1. CdHf2N (space group Cmcm): OFR2 V/N 16 Å3/atom
2. In2CdPd9 (space group P-3m1): HSE06 hybrid DFT V/N 16 Å3/atom
3. IrNaRb2O6 (space group Fm-3m): SevenNet-0 (machine-learned potential) V/N 16 Å3/atom
4. MgSiAsP (space group I212121): WC V/N 22 Å3/atom
5. Zn3Pt (space group P-6m2): optB88-vdW V/N 15 Å3/atom
6. Pb2Ga2KCs (space group P4mm): AM05 V/N 35 Å3/atom
7. Rb2O (space group P42/mnm): DFT (PBEsol) V/N 30 Å3/atom; vs measured: Rb2O (Fm-3m): volume 25.52 Å³/atom (diffraction)
8. potassium metaaluminate (space group I-42d): r2SCAN meta-GGA V/N 14 Å3/atom; vs measured: KAlO2 (Pbca): volume 14.35 Å³/atom (diffraction)
9. Ti2SiN (space group P63/mmc): r²SCAN+SOC V/N 12 Å3/atom
10. Ag4InSn (space group Amm2): DFT (PBEsol) V/N 19 Å3/atom
11. LaBaTe2 (space group R-3m): MACE-MPA-0 (machine-learned potential) V/N 38 Å3/atom
12. Cs3H2F (space group Immm), at 1.5 GPa: r2SCAN meta-GGA V/N 28 Å3/atom
13. PbB2S4 (space group I422): WC V/N 19 Å3/atom
14. HfTe (space group P-6m2), at 8 GPa: HSE06 hybrid DFT V/N 22 Å3/atom
15. BiEr2S2 (space group I4/mmm): DFT (PBEsol) V/N 26 Å3/atom
16. Rh3Fe2MnZr6 (space group Cmmm): DFT (PBEsol) (remark: doubtful: it relaxed to a cell whose proportions differ from the given one's by over 8%) V/N 16 Å3/atom
17. antimony sesquioxide (space group P-421c): DFT (PBEsol) V/N 16 Å3/atom; vs measured: Sb2O3 (Fd-3m): volume 17.17 Å³/atom (diffraction)
18. kesterite copper cadmium germanium selenide (space group I-4): DFT-LDA V/N 22 Å3/atom
19. NiSi (space group P63/mmc): HSE06 hybrid DFT V/N 12 Å3/atom; vs measured: NiSi (Pnma): volume 12.09 Å³/atom (diffraction)
20. Ni3AuSn2 (space group P6/mmm): r2SCAN meta-GGA V/N 17 Å3/atom
21. Ba2CeRuO6 (space group Fm-3m): DFT (PBEsol) V/N 15 Å3/atom
22. t-lanthanum orthoniobate: DFT-LDA V/N 13 Å3/atom; vs measured: LaNbO4 (C2/c): volume 13.85 Å³/atom (diffraction)
23. strontium carbonate (space group R3m), under uniaxial strain of +1.5% in the [0001] direction: BEEF-vdW V/N 14 Å3/atom; vs measured: unstrained SrCO3 (Pnma): volume 12.84 Å³/atom (diffraction)
24. SnHf3O8 (space group P-43m): PET-OMat-S (machine-learned potential) V/N 11 Å3/atom